DFT results

When NaCl (Fm-3m) is measured, the band gap is 8.75 eV (rock salt, mostly low-temperature values). When NaCl is calculated with DFT-r2SCAN, the calculated Eg^dir is 6.040 eV.

Experiment gives Lu2Si2O7 (C2/m) an optical gap of 7.15 eV (10 K, exciton peak in synchrotron VUV luminescence excitation). We ran LAK on thortveitite-type Lu2Si2O7 and found that its calculated Eg^dir is 5.354 eV.

We ran PBEsol0 on LiNa2CuSe2 (P-6m2) (under biaxial strain of -1% in the (0001) plane) and found that its calculated Eg^dir is 2.158 eV.

When GaB3N2As2 (Pmm2) is calculated with LDA+SOC, the calculated Eg^dir is 1.079 eV.

As measured, unstrained CuBiSeCl2 (Pnma) has a band gap of 1.33 eV (powder, 300 K, diffuse reflectance). We ran DFT-HSE06 on CuBiSeCl2 (Cmcm) (same cell size and shape as CuBiSCl2) and found that its calculated Eg^dir is 1.920 eV.

When Sn2Ge2SeSTe2 (Pm) (under biaxial strain of +1.5% in the (001) plane) is calculated with rev-vdW-DF2 (remark: doubtful), the calculated Eg^dir is 0.219 eV.

Measurements on unstrained InGaO3 (β-Ga2O3 type, C2/m) find a band gap of 3.3 eV (approximate). We ran DFT-PBEsol on InGaO3 (Cm) (-1.5% uniaxial strain along [010]) and found that its calculated Eg^dir is 1.524 eV.

When ScAlO3 (R3m) is calculated with GW (G0W0 from PBE), the calculated Eg^dir is 5.316 eV.